Li4TiH4 in I4/m by GGA-PBEsol -> net magnetic moment 0.3 μB per atom
hcp Pd in P6_3/mmc, -2% biaxial strain in the (10-10) plane by GGA-PBEsol (remark: without LO-TO splitting) -> highest zone-center phonon frequency 236 cm⁻¹
GaAl2As3 in Cm, Cm order with 44% unlike pairs by GGA-PBE -> volume 24 Å³ per atom
HfMn3Fe3SiGe5 in P2, +0.8% biaxial strain in the (100) plane by GGA-PBEsol -> net magnetic moment 0.7 μB per atom
AuSiAs in F-43m, on the lattice of NiSiAs by GGA-PBE (remark: doubtful) -> density of states within about 0.2 eV of the Fermi level 0.150 states/eV per atom, mean Fermi velocity 5.026 10⁵ m/s
wurtzite SiGe in P63mc by DFT-LDA -> lowest optical phonon at the zone centre (negative if imaginary) 72.48 cm⁻¹
Al8P7As in Cm by PBE+D3 -> hole mass (harmonic mean over directions) 0.310 m_e
W3Pt in Pm-3m by MACE-MPA-0 (machine-learned potential) -> volume 16 Å³ per atom
ZnGa2Se4 in I-4, on the lattice of CdGa2Se4 by r2SCAN meta-GGA -> hole mass (harmonic mean over directions) 0.400 m_e
WSnSe4 in Pmn2_1, at 4 GPa by rev-vdW-DF2 -> volume 22 Å³ per atom
Pb2BiVO6 in P4/mmm by GGA-PBE (remark: not the ground state) -> net magnetic moment 0.1 μB per atom
Au in Fm-3m by TPSS -> calculated band gap 0.0 eV [experimental value: band gap 0 eV (a metal, no gap)]